Within WC, ZrAuGa (F-43m) (-0.75% uniaxial strain along [001]) is found to have a theoretical lowest direct band-gap energy E_dir of 0.549 eV.
Y₆AsPSe₄ (C2/m, no. 12) was studied in HSE, where its D(E) averaged from about 0.4 eV below to about 0.4 eV above E_F equals 0.350 states/eV per atom.
Within PET-MAD-S 1.6 (machine-learned potential), HfMo₄Se₉Te (P3m1, no. 156) (remark: doubtful: it includes the strain energy of another functional's geometry) is found to have a formation enthalpy of -0.60 eV/atom.
Hf₃ZrO₈ (P1, no. 1) was studied in LDA (remark: doubtful), where its hole effective mass (harmonic mean over directions) equals 2.553 m0.
Within r²SCAN, B8 BaO (-2% isotropic strain within the (112̄0) plane) is found to have an average volume per atom of 20.1 Å3/atom.
YTlSe₂ (P6₃/mmc, no. 194) was studied in GGA-PBEsol, where its elastic constant C13 equals 30.10 GPa, its elastic constant C33 equals 81.26 GPa, its elastic constant C44 equals 25.85 GPa, its Poisson's ratio (Voigt–Reuss–Hill average) equals 0.270, its longitudinal sound velocity v_l (polycrystalline) equals 3.376 km/s and its transverse wave speed c_T in a polycrystalline solid equals 1.895 km/s.
Ga₄N₂PAs (R3m, no. 160) was studied in r²SCAN, where its D(E) averaged from about 0.2 eV below to about 0.2 eV above E_F equals 0.061 states/eV per atom.
Rb2LuAgCl6 (Fm-3m) was studied in CHGNet 0.3.0 (machine-learned potential) (remark: without LO-TO splitting), where its highest phonon wavenumber at q = 0 (without LO–TO splitting) equals 269 cm-1.
Cu₂GaGe₃ (P4̄m2, no. 115) was studied in GAM, where its average volume per atom equals 17.6 Å3/atom.
Within LDA, Nb₂AuB₂ (Cmmm, no. 65) (remark: doubtful: it includes the strain energy of another functional's geometry) is found to have a formation enthalpy of -0.59 eV/atom.
Within r²SCAN, RbAg2YCl6 (R-3) is found to have a density of 3.164 g cm⁻³, a mean nearest-neighbour (NN) spacing of 2.735 Å, a lattice parameter a of 6.826 Å, a lattice constant c of 23.52 Å and a mean bond length between the Rb site and its 6 nearest neighbours of 3.318 Å.
Within GGA-PBEsol, MgZnO₂ (R3m, no. 160) (-0.5% isotropic strain within the (0001) plane) is found to have a lattice parameter a of 3.212 Å, a lattice constant c of 31.61 Å, a density of 4.291 g cm⁻³, a mean nearest-neighbour (NN) spacing of 1.967 Å, a minimum first-shell coordination distance d_min of Zn of 1.967 Å and a maximum first-shell bond length around zinc of 1.976 Å.
NaSnAs (P6₃mc, no. 186) was studied in rev-vdW-DF2, where its Voigt–Reuss–Hill shear modulus equals 17.06 GPa, its VRH-averaged elastic modulus E equals 42.57 GPa, its elastic constant C11 equals 64.83 GPa, its elastic constant C12 equals 15.40 GPa and its elastic constant C13 equals 17.14 GPa.
BeCu₂SnSe₂S₂ (C2, no. 5) was studied in PBEsol+D3(BJ), where its conduction-band effective mass equals 0.08 m0.
ZrVBr₆ (P3̄1m, no. 162) was studied in r²SCAN+D3(BJ)-ATM, where its net spin moment equals 0.00 Bohr magnetons per atom.
Within MACE-MPA-0 (machine-learned potential), InGa5P3Sb3 (P3m1) is found to have an average volume per atom of 26.3 Å3/atom.
wurtzite CdS (+1% isotropic strain within the (112̄0) plane) was studied in Stillinger-Weber (force field), where its average volume per atom equals 25.2 Å3/atom. As measured, unstrained CdS (P63mc) has a volume of 25.12 Å³/atom (diffraction).
Within optB88-vdW, Sc2Ni2Ga (Immm) is found to have a D(E) averaged from about 0.2 eV below to about 0.2 eV above E_F of 0.709 states/eV per atom.
Within GGA-PBEsol, orthorhombic LaScO3 (Pnma) (-1.2% uniaxial strain along [010]) (remark: without LO-TO splitting) is found to have a highest phonon wavenumber at q = 0 (without LO–TO splitting) of 666 cm-1.
Within optB86b-vdW, SiGe₂P₄ (Fd3̄m, no. 227) (remark: doubtful: it includes the strain energy of another functional's geometry) is found to have a formation enthalpy of 0.20 eV/atom.
Within r²SCAN+D3(BJ), orthorhombic CuTe (+3% isotropic strain within the (001) plane) (remark: without LO-TO splitting) is found to have a highest phonon wavenumber at q = 0 (without LO–TO splitting) of 189 cm-1.
Within SevenNet-l3i5 (machine-learned potential), Ba₂AgMg (Amm2, no. 38) (remark: without LO-TO splitting) is found to have a highest phonon wavenumber at q = 0 (without LO–TO splitting) of 160 cm-1.
Within GGA-PBEsol, Al₈As₇Sb (P4̄m2, no. 115) (remark: without LO-TO splitting) is found to have a highest phonon wavenumber at q = 0 (without LO–TO splitting) of 383 cm-1.
Within LDA+U, EuMgZnAl (F-43m) (at 1.5 GPa) is found to have a net spin moment of 1.77 Bohr magnetons per atom.